Computed values

According to PBEsol, the neutral Si vacancy (VSi) (site 1 of 2) in O₈Si₂TaY (space group No. 119) (calculated in a cell of 36 atoms) has a mean outward NN displacement Δr around the defect of -0.257 Å and a max. displacement of host atoms of 0.522 Å.
According to r2SCAN, AlN₄ScY₂ (space group No. 8) has a harmonic mean of the directional hole effective masses of 0.693 m_0.
According to r2SCAN+D3(BJ), Bi at the W position (BiW) in NbSe₄W (space group No. 187) (substituted fraction x = 1/4) has an energy of substitution of 4.0 eV.
At the LDA level, the (001) surface of rock-salt LuBi (space group Fm-3m) (12.3 Å film) shows a calculated bandgap energy of 0.0 eV. Measurements on bulk LuBi (Fm-3m) find a band gap of 0 eV (metallic, no gap).
At the PBE level, GeO₈Si₃ (space group No. 5) shows a maximum zone-centre phonon frequency ω_max of the modelled cell of 1156 cm^-1 and an energy of mixing ΔE_mix (reference states: GeO₂ and SiO₂, both in space group P41212) of 7.309 meV per atom.
At the PBEsol level, rock salt germanium carbide shows an average volume per atom of 10 Å³ per atom.
According to PBE+D3(BJ), In4AsSb3 (space group P-43m) has a ΔE_f of -0.1 eV/atom.
At the PBEsol level, a cobalt(II) selenide(11-20) slab (space group No. 194) (7.1 Å thick film) shows a vacuum work function of 4.5 eV.
At the PBE level, a sheet of HfSe₄Ta shows an average two-dimensional elastic modulus E_2D of 72.50 N/m.
According to rev-vdW-DF2, a sheet of thallium(I) oxide (space group No. 166) (2-layer) has an IP of 4.9 eV.
According to PBE+D3(BJ), neutral antisite I on the Bi sublattice (IBi) in demicheleite-(I) (bismuth sulfoiodide) (24 atoms per supercell, pure elements as reference) has a ΔE_f of 2.5 eV.
According to r2SCAN, a sheet of GaInSe₂ (remark: doubtful) has an E_vac − E_CBM of 3.5 eV.
At the TPSS level, a zinc blende ZnO(110) slab (6.4 Å thick film) shows an IP of 5.8 eV. Experiment gives ZnO (P63mc) an ionisation energy of 7.92 eV.
According to PBEsol, Hg at the Ga position (HgGa) (site 2 of 2) in As₃Ga₂In₂Sb (space group No. 160) (substituted fraction x = 1/8) (remark: doubtful) has an energy of substitution of 0.9 eV.
According to r2SCAN, an AsPTa₂(010) slab (space group No. 44) (6.8 Å thick film) has a calculated bandgap energy of 0.0 eV.
According to r2SCAN, a L10 AuCu(110) slab (space group No. 123) (8.2 Å thick film) has a calculated bandgap energy of 0.0 eV.